Calculated properties

[PBEsol] Mg2GeTiO6 in P4/mmm, on the lattice of Mg2ZrTiO6: calculated minimum vertical band gap = 1.458 eV
[r²SCAN] Ba₂TiSnO₆ in Pmm2, #25, +1.6% uniaxial strain along [001] (remark: doubtful): hole conductivity effective mass (directional harmonic mean) = 1.180 mₑ
[EAM (force field)] Fe₂Pt₃Ni₃ in Cmmm, #65, +3% uniaxial strain along [010]: total energy per atom referenced to zero strain = 3.029 meV atom⁻¹, tension-positive uniaxial stress = 2.730 GPa
[PBE] vanadium pentasulfide (V₂S₅) in Pmmn, #59: mass per unit volume = 2.190 g/cm3, average nearest-neighbour interatomic distance = 2.146 Å, lattice parameter a = 4.330 Å, b lattice parameter = 13.95 Å, lattice constant c = 6.582 Å, minimum nearest-neighbour distance for V = 2.018 Å [experiment: V2S5 (phase not stated): density = 3 g/cm³ (specific gravity)]
[HSE06@PBE] AlF3 in Pm-3m, -0.75% biaxial strain in the (111) plane: calculated minimum vertical band gap = 10.84 eV [experiment: unstrained AlF3 (R-3c): band gap = 11.0 eV (approximate value)]
[GW (G₀W₀@PBE)] HfSnO₄ in Cmmm, #65, +0.8% biaxial strain in the (010) plane: calculated minimum vertical band gap = 3.853 eV
[PBEsol] Cs in Im-3m, -3% biaxial strain in the (111) plane: calculated VBM–CBM gap = 0.00 eV [experiment: unstrained Cs (bcc, Im-3m): band gap = 0 eV (a metal, no gap)]
[PBE] aluminum (Al) in Fm-3m, #225: B_0 = 78 GPa [experiment: bulk modulus = 77 GPa (approximate value)]
[r²SCAN] yttrium tantalate (YTaO₄) in P-4m2, #115: formation energy per atom = -3.33 eV atom⁻¹ [experiment: YTaO4 (M' monoclinic, P2/c): formation enthalpy = -2067 kJ/mol (powder, 298 K, oxide melt solution calorimetry with literature oxide enthalpies)]
[PBE] Au4MgGe in P-6m2: mass per unit volume = 13.39 g/cm3, average nearest-neighbour interatomic distance = 2.746 Å, lattice parameter a = 4.716 Å, lattice constant c = 5.696 Å, d_avg (Au site to first-shell neighbours) = 2.995 Å
[PBEsol] Co₃PdSi₄ in R3, #146, +2% biaxial strain in the (10-10) plane: lattice constant c = 8.032 Å, mass per unit volume = 7.065 g/cm3, average nearest-neighbour interatomic distance = 2.335 Å, minimum distance from Si to its nearest neighbors = 2.301 Å, d_max from Si to its first coordination shell = 2.968 Å, strain component in the direction normal to (10-10) = -1.699 %
[LDA] CaNi2Si2 in I4/mmm, at 6 GPa: lattice parameter a = 3.851 Å, lattice constant c = 9.386 Å, mass per unit volume = 5.097 g/cm3, average nearest-neighbour interatomic distance = 2.386 Å, mean bond length between the Ni site and its 4 nearest neighbours = 2.237 Å [experiment: CaNi2Si2 (I4/mmm) at ambient pressure: a = 3.987, c = 9.672 Å (diffraction)]
[MACE-MPA-0 (machine-learned potential)] ordered Nb₀.₇₅Ta₀.₂₅N in Pm-3m, #221: atomic volume = 11.0 A^3/atom
[PBEsol] ordered In₀.₇₅Ga₀.₂₅N in Cm, #8: lattice parameter a = 12.67 Å, b lattice parameter = 3.442 Å, lattice constant c = 5.980 Å, mass per unit volume = 6.776 g/cm3, average nearest-neighbour interatomic distance = 2.049 Å, β (conventional cell) = 117.9 °
[PET-OMat-S (machine-learned potential)] Pt2CdSe3 in P-3m1: B_0 = 55 GPa
[PBE] orthorhombic iron ditelluride (remark: doubtful: so small a gap may close between the k-points): calculated VBM–CBM gap = 0.04 eV [experiment: band gap = 0.92 eV (thermal gap)]
[GW (G₀W₀@PBE)] titanium dioxide (TiO₂) in P3₁21, #152: calculated VBM–CBM gap = 5.61 eV [experiment: TiO2 (phase not stated): band gap = 3.2 eV (pure)]
[PBE+D3(BJ)] InAlNSb in P3m1, #156: formation energy per atom = -0.01 eV atom⁻¹
[HSE06@PBE] SbSBr in Pnma, +2.25% biaxial strain in the (001) plane, other dimensions held: calculated minimum vertical band gap = 2.533 eV [experiment: unstrained SbSBr (SbSI type, Pnma): band gap = 2.22 eV]
[Tersoff (force field)] SiGe in R3m: atomic volume = 21.3 A^3/atom
[r²SCAN] LaNi₃Pb₂ in P6/mmm, #191, at 4.5 GPa: N(E) within ~0.2 eV of E_F = 0.991 states/eV per atom
[PBEsol] LuTeF in R-3m, #166 (remark: doubtful: the gap is so narrow that the bands may be inverted): hole conductivity effective mass (directional harmonic mean) = 0.241 mₑ
[PET-OMat-S (machine-learned potential)] Co₃Ag₃Sn₂ in Pmm2, #25, -1% biaxial strain in the (100) plane: atomic volume = 16.2 A^3/atom
[PET-OMAD-S (machine-learned potential)] MgHfSc₂ in Pmm2, #25, at 8 GPa: atomic volume = 19.9 A^3/atom
[PBE+D3(BJ)] TaW₂MoSe₈ in Pmm2, #25, -1% biaxial strain in the (010) plane: lattice parameter a = 3.284 Å, b lattice parameter = 12.70 Å, lattice constant c = 5.695 Å, mass per unit volume = 8.921 g/cm3, average nearest-neighbour interatomic distance = 2.536 Å, minimum distance from Se to its nearest neighbors = 2.530 Å
[HSE06@PBE] MoSSe in P-3m1, #164: calculated minimum vertical band gap = 2.153 eV
[r²SCAN] Li₆SiWSe₈ in P-42m, #111, on the lattice of Li6SiWS8: N(E) within ~0.4 eV of E_F = 0.394 states/eV per atom
[PBE] TaSn₂Se₆ in P-3m1, #164, on the lattice of VSn2Se6: N(E) within ~0.2 eV of E_F = 0.261 states/eV per atom
[r²SCAN] LaZn₂ in Imma, #74, at 4 GPa: calculated VBM–CBM gap = 0.00 eV
[rev-vdW-DF2] H₂NiO₂ in P-3m1, #164, started as P-3m1: formation energy per atom = -0.90 eV atom⁻¹ [experiment: formation enthalpy = -129.1 kcal/mol (298 K, EMF and calorimetry)]
[r2SCAN+D3(BJ)] PtS2 in Pa-3: B_0 = 153 GPa
[PBEsol] BaNbMnAs2 in I-4m2: lattice parameter a = 3.977 Å, lattice constant c = 13.74 Å, mass per unit volume = 6.648 g/cm3, average nearest-neighbour interatomic distance = 2.708 Å